Computed values

formula, space group, system, method, remark, result, measured
omega-Ti, -, -, HISS, -, density of states within about 0.4 eV of the Fermi level 0.535 states/eV per atom, -
tetragonal InBN2, "P-4m2, No. 115", -0.75% biaxial strain in the (110) plane, TPSSh, -, calculated smallest direct gap 1.494 eV, -
SnCSi6, Pmm2, -, PET-OMat-S (machine-learned potential), -, shear modulus (Hill average) 50.35 GPa; Young's modulus (Hill average) 126.6 GPa; highest zone-centre vibration of the computed cell 630.9 cm⁻¹; energy of mixing from SnSi3 and CSi3 in the Pmmn structure 134.4 meV/atom; Poisson's ratio (Hill average) 0.258; Vickers hardness (empirical estimate) 7.604 GPa, -
Ba2AgP, R-3m, -, DFT-r2SCAN, -, hole mass (harmonic mean over directions) 1.110 m_e; shear modulus (Hill average) 12.91 GPa; Young's modulus (Hill average) 32.67 GPa; elastic constant C11 44.39 GPa; elastic constant C12 13.90 GPa, -
La5Ta2O12, C2/m, -, DFT-PBEsol, -, bulk modulus 143 GPa, -
trigonal strontium magnesium telluride (Sr2MgTe3), "P-3m1, No. 164", -, DFT-HSE06, -, calculated band gap 2.4 eV, -
cubic BAs, -, -3% uniaxial strain along [001], PET-MAD-S 1.6 (machine-learned potential), -, volume 13 Å³/atom, unstrained BAs (F-43m): volume 13.63 Å³/atom (diffraction)
MgZnO2, R3m, -1.5% biaxial strain in the (0001) plane, DFT-r2SCAN, -, volume 12 Å³/atom, -
Ca2YS3, P-3m1, -3% uniaxial strain along [0001], DFT-r2SCAN, -, mean transverse strain 0.852 %, -
rhombohedral lanthanum molybdenum sulfide (La6MoS12), "R-3, No. 148", -, PET-OMAD-S (machine-learned potential), -, bulk modulus 38 GPa, -
cubic spinel CdIn2O4, -, +2% biaxial strain in the (110) plane, PET-OMat-S (machine-learned potential), -, "energy relative to the unstrained cell 7.150 meV/atom; mean in-plane stress, positive in tension 3.943 GPa", -
Sc2Se2Te, Immm, +0.5% biaxial strain in the (100) plane, PET-OMat-S (machine-learned potential), -, "energy relative to the unstrained cell 0.426 meV/atom; mean in-plane stress, positive in tension 0.504 GPa", -
rhombohedral Be2Pb3S3Se2, "R-3m, No. 166", -, DFT-r2SCAN, -, density of states within about 0.2 eV of the Fermi level 0.072 states/eV per atom, -
AlIrZn2, I-4m2, -, DFT-PBEsol, without LO-TO splitting, top optical phonon 299 cm-1, -
Ca5STe4, I-4m2, -, DFT-r2SCAN, -, density 3.194 g/cm³; mean distance to the nearest neighbour 2.966 Å; lattice constant a 5.301 Å; lattice constant c 27.49 Å; mean distance from the Ca site to its 4 nearest neighbours 3.012 Å, -
tetragonal yttrium iridium silicide (Y2IrSi2), "P4/mbm, No. 127", -, DFT-HSE06, -, calculated band gap 0.0 eV, -
A15 V3Ge, Pm-3n, +1.2% uniaxial strain along [110], SevenNet-0 (machine-learned potential), -, volume 14 Å³/atom, unstrained V3Ge (Pm-3n): volume 13.55 Å³/atom (diffraction)
rhombohedral cesium rubidium gold antimonide (CsRb2Au3Sb2), "R-3m, No. 166", on the lattice of CsRb2Au3As2, DFT-r2SCAN, -, calculated band gap 1.2 eV, -
trigonal MgCd3SeTe3, "P3m1, No. 156", -, DFT-PBEsol, -, lowest optical phonon at the zone centre (negative if imaginary) 23.91 cm⁻¹, -
rhombohedral sodium tantalum oxide (NaTaO3), "R3c, No. 161", -, DFT-r2SCAN, doubtful, lattice thermal conductivity across the c axis at 300 K 3.778 W/(m K), -
triclinic nickel vanadium oxide (Ni3V2O8), "P-1, No. 2", -, MS0, -, calculated band gap 1.1 eV, "Ni3V2O8 (Kagome staircase, commensurate antiferromagnetic state, Cmce): band gap 2.35 eV (single crystal, 1.6 K, optical absorption)"
SrCaIn4O8, F-43m, -, MACE-MPA-0 (machine-learned potential), -, shear modulus (Hill average) 33.98 GPa; Young's modulus (Hill average) 92.58 GPa; elastic constant C11 135.5 GPa; elastic constant C12 100.1 GPa; elastic constant C44 52.52 GPa; Poisson's ratio (Hill average) 0.362, -
tetragonal ZrRuAu2 intermetallic, "P4/mmm, No. 123", -, vdW-DF-cx, -, energy of formation -0.4 eV/atom, -
orthorhombic LaV2CoIr intermetallic, "Cmcm, No. 63", on the lattice of LaTi2CoIr, r2SCAN+rVV10, -, density of states within about 0.2 eV of the Fermi level 0.789 states/eV per atom, -